DFT results

When SrC₂N₂O₂ (space group C2/c, monoclinic) is calculated with GGA-PBE (remark: doubtful: it includes the strain energy of another functional's geometry), the formation energy is -1.14 eV/atom.

When Ba3ZrNb2O9 (space group P-3m1) is calculated with GGA-PBE, the density is 6.427 g/cm³, the mean distance to the nearest neighbour is 2.234 Å, the lattice constant a is 5.877 Å, the lattice constant c is 7.195 Å and the mean distance from the Nb site to its 6 nearest neighbours is 2.055 Å.

We ran GGA-PBEsol on rock-salt InN (space group Fm-3m) (on the lattice of HfN) and found that its mean distance to the nearest neighbour is 2.245 Å and its mean distance from the In site to its 6 nearest neighbours is 2.245 Å.

We ran r2SCAN+rVV10 on MgHg₂ZnO₄ (space group Pmmm, orthorhombic) and found that its density of states within about 0.2 eV of the Fermi level is 0.126 states/eV per atom.

When W₃NbS₅Se₃ (space group P3m1, trigonal) is calculated with r²SCAN (remark: doubtful: it includes the strain energy of another functional's geometry), the formation energy is -0.84 eV/atom.

When WCrO6 (space group P4mm) is calculated with DFT-LDA, the formation energy is -2.10 eV/atom.

When PbSi₅C₆ (space group P3m1, trigonal) is calculated with GFN1-xTB (tight binding), the hole mass (harmonic mean over directions) is 1.546 m_e, the shear modulus (Hill average) is 116.4 GPa, the Young's modulus (Hill average) is 288.4 GPa, the elastic constant C11 is 356.0 GPa and the elastic constant C12 is 112.7 GPa.

When Pb4Zr2Sb2O13 (space group Imm2) (-3.6% uniaxial strain along [100], other dimensions held) is calculated with GGA-PBEsol, the computed smallest direct gap is 2.101 eV.

When t-ZrO₂ (uniaxial [100] strain of +1.6%, laterally clamped) is calculated with GGA-PBE, the computed band gap is 3.91 eV. Measurements on unstrained ZrO2 (tetragonal, P42/nmc) find a band gap of 5.8 eV.

We ran EAM (force field) on Fe3PtPd4Ni4 (space group Pmm2) and found that its shear modulus (Hill average) is 54.52 GPa, its Young's modulus (Hill average) is 147.8 GPa, its Poisson's ratio (Hill average) is 0.355, its longitudinal speed of sound in a polycrystal is 4.665 km/s, its transverse speed of sound in a polycrystal is 2.209 km/s and its elastic Debye temperature is 317.4 K.

When GaAlO₃ (space group R32, rhombohedral) (ordering with R32 symmetry, 71% of pairs unlike) is calculated with GGA-PBEsol, the volume is 9.2 Å³/atom.

When MgCoO₂ (space group P4/mmm, tetragonal) is calculated with GGA-PBEsol, the net magnetic moment is 0.38 μB/atom.

We ran MACE-MPA-0 (machine-learned potential) on Cu₂TlTe₂ (space group I4/mmm, tetragonal) and found that its volume is 25.6 Å³/atom.

When Nd₁₀CrGe₂Si₃ (space group Fmm2, orthorhombic) is calculated with GGA-PBE, the volume is 27.0 Å³/atom.

When cubic diamond (C) is calculated with MACE-MPA-0 (machine-learned potential), the shear modulus (Hill average) is 401.3 GPa, the Young's modulus (Hill average) is 876.9 GPa, the elastic constant C11 is 738.1 GPa, the elastic constant C12 is 169.1 GPa, the elastic constant C44 is 505.3 GPa and the Poisson's ratio (Hill average) is 0.093. As measured, C (Fd-3m) has a shear modulus of 533.4 GPa (diamond), a Young's modulus of 1180 GPa (diamond, polycrystal, CVD), a C11 of 1076.4 GPa (cubic, 298 K), a C12 of 125.2 GPa (cubic, 298 K), a C44 of 577.4 GPa (diamond, single crystal, Brillouin scattering) and a Poisson's ratio of 0.07 (diamond, 298 K).

When Ge2Sc2Te5 (space group P-3m1) (+2.4% biaxial strain in the (0001) plane) is calculated with rVV10, the lattice constant a is 4.336 Å, the lattice constant c is 16.93 Å, the density is 5.260 g/cm³, the mean distance to the nearest neighbour is 2.981 Å, the shortest distance from Ge to its first shell of neighbours is 3.041 Å and the longest distance from Ge to its first shell of neighbours is 3.076 Å.

We ran GGA-PBE on Ga₃Nb₃N₈ (space group Pm, monoclinic) (under biaxial strain of +2% in the (100) plane) and found that its energy relative to the unstrained cell is 6.030 meV/atom and its mean in-plane stress, positive in tension is 3.454 GPa.

When Sr₂Zn₃O₅ (space group Immm, orthorhombic) (P = 4 GPa) is calculated with rigid-ion Morse (force field), the volume is 12.4 Å³/atom.

We ran PBE+D3(BJ) on NaSn₂ (space group I4/mmm, tetragonal) and found that its volume is 26.5 Å³/atom. Experimentally, NaSn2 (C2/m) has a volume of 28.91 Å³/atom (150 K, diffraction).

When Sr₂TiRuO₆ (space group P4/mbm, tetragonal) is calculated with GGA-PBE, the net magnetic moment is 0.17 μB/atom.

When rock-salt BaSe is calculated with r²SCAN, the mean electronic relative permittivity is 4.752, the long-wavelength refractive index (mean over directions) is 2.180 and the birefringence (extraordinary less ordinary index) is 0.000. Experiment gives BaSe (Fm-3m) an electronic permittivity of 4.97 (rock-salt) and a refractive index of 2.268 (B1, at 589 nm).

When Fe₂CoPd (space group P4/mmm, tetragonal) (under biaxial strain of -4.5% in the (001) plane) is calculated with GGA-PBEsol, the net magnetic moment is 1.83 μB/atom.

We ran HSE06@PBE on HfZrS4 (space group P-3m1) and found that its computed band gap is 1.66 eV.

When CdZn₂SSe₂ (space group P3m1, trigonal) (P = 1.5 GPa) is calculated with r²SCAN, the mean electronic relative permittivity is 6.085.

We ran MACE-MPA-0 (machine-learned potential) on MgSnS₂ (space group P4/mmm, tetragonal) and found that its formation energy is -0.79 eV/atom.

We ran SevenNet-l3i5 (machine-learned potential) on WTeMo₂O₁₂ (space group I4mm, tetragonal) (under biaxial strain of +1% in the (001) plane) and found that its energy relative to the unstrained cell is 4.319 meV/atom and its mean in-plane stress, positive in tension is 4.738 GPa.

We ran MACE-MPA-0 (machine-learned potential) on LiPdAl₂ (space group Fm3̄m, cubic) and found that its formation energy is -0.63 eV/atom.

We ran revTPSS on TaNbN2 (space group P-6m2) (+2.4% biaxial strain in the (10-10) plane) and found that its density of states within about 0.2 eV of the Fermi level is 0.176 states/eV per atom and its mean Fermi velocity is 4.207 10⁵ m/s.

We ran SevenNet-0 (machine-learned potential) on Co₂NiCu (space group P6̄m2, hexagonal) and found that its bulk modulus is 225 GPa.

When LaRhSn₃ (space group I4mm, tetragonal) is calculated with r²SCAN, the density is 7.905 g/cm³, the mean distance to the nearest neighbour is 2.746 Å, the lattice constant a is 4.785 Å, the lattice constant c is 10.97 Å and the mean distance from the Sn site to its first shell of neighbours is 2.886 Å.

We ran MACE-MPA-0+D3(BJ) (machine-learned potential) on 4H-ZnSe and found that its volume is 22.9 Å³/atom. Experiment gives ZnSe (F-43m) a volume of 22.76 Å³/atom (diffraction).

We ran r2SCAN+D3(BJ) on Janus SnSSe (space group P3m1) (-0.5% biaxial strain in the (0001) plane) and found that its computed band gap is 1.21 eV. When SnSSe (alloy, P-3m1) is measured, the band gap is 1.59 eV (nanostructure, diffuse reflectance).